Crystal  Symmetry  measured  Method  Result
Pb₂NbO₂(SeO₃)₂Cl  P2₁, #4  -  BLYP  length of lattice vector a 9.258 angstrom; b-axis lattice constant 5.575 angstrom; c 11.176 angstrom; unit-cell angle β 113.61 degrees
2H-SnS2  P-3m1  static permittivity = 17.8 (in the basal plane)  r2SCAN+D3  static relative permittivity 13.1
Fe2(SeO3)3  P63/m  volume = 14.04 Å³/atom (293 K, diffraction)  revTPSS  V/N 14.7 Å³/atom
arcanite (sulfate of potash)  -  -  MS2  bulk modulus K 32 GPa